First-principles data

According to rev-vdW-DF2, C$_{2}$N$_{2}$S$_{3}$ (Pnma) (at 4 GPa) has a calculated direct band gap of 2.400 eV.

According to r2SCAN, the niobium vanadium oxide NbVO$_{5}$ (Cc) has a calculated direct band gap of 2.479 eV.

At the HSE06 level, Sr$_{2}$Ba$_{2}$Se$_{3}$Te (Pmmm) (+1% biaxial strain in the (001) plane) shows a calculated direct band gap of 2.678 eV, a strain energy per atom of 1.615 meV per atom and a mean biaxial stress (tension positive) of 0.732 GPa.

At the DD-r²SCANH level, Ti$_{3}$Si$_{2}$GeN$_{8}$ (Cm) (at 10 GPa) shows a calculated direct band gap of 2.301 eV.

According to DD-RSH-CAM, alpha-germanium selenide (+1.5% uniaxial strain along [010], other dimensions held) has a calculated direct band gap of 1.475 eV. Experiment gives unstrained GeSe (Pnma) a smallest direct gap of 1.15 eV (single crystal, room-temperature absorption).

At the LDA level, Bi$_{4}$Pb$_{4}$Se$_{5}$Te$_{5}$ (Pm) (+0.8% biaxial strain in the (001) plane) shows a calculated direct band gap of 0.466 eV.

According to r²SCAN+D3(BJ), SnSe$_{2}$ (tin diselenide) (R$\bar{3}$m) (+3% uniaxial strain along [11-20]) has a calculated direct band gap of 0.641 eV. In experiments on unstrained SnSe2 (P-3m1), the smallest direct gap is 1.62 eV (optical measurement).

At the DD-r²SCANH level, I$_{2}$Br (C2) (+1% uniaxial strain along [100], other dimensions held) (remark: doubtful: differences from other cells or methods may come from unequal k-meshes, smearings or other settings) shows a calculated direct band gap of 2.518 eV.

At the QSGW level, HgLi$_{2}$SiS$_{2}$Se$_{2}$ (Fmm2) shows a calculated direct band gap of 3.342 eV.

According to r2SCAN, BeAs2 (C2/c) (at 8 GPa) has a calculated direct band gap of 0.620 eV.

According to PBE0, Ga$_{2}$SeS (P2/m) has a calculated direct band gap of 3.166 eV.

According to HSE06, the barium copper oxide BaCu$_{2}$O$_{2}$ (I4$_{1}$/amd) (-3% biaxial strain in the (110) plane) has a calculated direct band gap of 2.355 eV and a mean biaxial stress (tension positive) of -3.236 GPa.

At the r²SCANh level, the indium gallium arsenide In$_{2}$Ga$_{3}$As$_{5}$ (Imm2) shows a calculated direct band gap of 0.839 eV. In experiments on Ga0.6In0.4As (alloy, F-43m), the band gap is 0.9 eV (polycrystal, direct, n-type, extrapolated to 0 K, optical absorption).

According to PBE0, HfOI2 (R3m) (at 1 GPa) has a calculated direct band gap of 2.491 eV and a median energy of optical excitations of 6.772 eV.

At the HSE06 level, Li$_{2}$SiTeO$_{6}$ (R3) shows a calculated direct band gap of 5.959 eV, a hole effective mass m$_{h}$* harmonically averaged over directions of 3.042 m_0, a polycrystalline shear modulus in the Voigt-Reuss-Hill approximation of 42.02 GPa, a Young's modulus (Voigt–Reuss–Hill average) of 109.7 GPa, a second-order elastic constant C$_{11}$ of 326.7 GPa and a second-order elastic constant C$_{12}$ of 116.7 GPa.

According to PBEsol, TaYMgBaO$_{6}$ (F$\bar{4}$3m) has a calculated direct band gap of 3.030 eV.

According to LDA, C2N2O6Se2 (C2/c) (on the lattice of C2N2O6S2) has a calculated direct band gap of 3.345 eV.

At the PBE0-1/3+SOC level, SiBi$_{4}$Se$_{7}$ (P$\bar{3}$m1) shows a calculated direct band gap of 0.920 eV.

At the LDA (VWN) level, Hf$_{4}$O$_{4}$TeS$_{3}$ (I4mm) shows a calculated direct band gap of 1.218 eV.

At the HSE06 level, the barium yttrium silver oxide Ba$_{2}$YAgO$_{4}$ (P4/mmm) shows a calculated direct band gap of 3.304 eV.

According to HSE06+D3, CClF$_{3}$ (chlorotrifluoromethane) (Cmc2$_{1}$) (at 1.5 GPa) has a calculated direct band gap of 8.784 eV.

According to r2SCAN, ZrHf$_{4}$S$_{6}$Se$_{4}$ (P3m1) (at 0.5 GPa) has a calculated direct band gap of 1.546 eV.

At the vdW-DF-cx level, Ba2GeSe2S2 (P21/m) shows a calculated direct band gap of 2.049 eV.

According to WC, BaLaS2H (P4/nmm) (on the lattice of BaLaS2F) (remark: doubtful: the gap is so narrow that the bands may be crossed or inverted) has a calculated direct band gap of 0.251 eV.

At the mTASK level, Ga3AlSe2S2 (P3m1) (+1.2% uniaxial strain along [1-100]) shows a calculated direct band gap of 2.987 eV.

According to M06-SX, the Cs-Mg-Bi compound CsMg$_{4}$Bi$_{3}$ (P4/mmm) has a calculated direct band gap of 1.179 eV.

According to rev-vdW-DF2, SbN$_{9}$ (R$\bar{3}$) (at 0.5 GPa) has a calculated direct band gap of 2.566 eV.

At the HSE06 level, Ga$_{2}$SeTe$_{2}$ (Imm2) (+2.25% uniaxial strain along [100]) shows a calculated direct band gap of 1.895 eV, a strain energy per atom of 2.850 meV per atom and a uniaxial stress (+ tensile, − compressive) of 1.406 GPa. Measurements on unstrained Ga2SeTe2 (defect zincblende with ordered vacancy planes, F-43m) find a band gap of 1.22 eV (optical transmission and reflectance).

At the HSE06 level, Hg$_{2}$BeTe$_{2}$Se (Cm) shows a calculated direct band gap of 0.585 eV.

At the HSE06 level, the potassium vanadium chloride KVCl$_{6}$ (F$\bar{4}$3m) shows a calculated direct band gap of 2.005 eV.

At the TM level, BI3 (P63/m) (at 8 GPa) shows a calculated direct band gap of 1.829 eV.

According to HSE06@PBE, MoWSSe$_{3}$ (P2$_{1}$/m) (at 0.5 GPa) has a calculated direct band gap of 1.685 eV.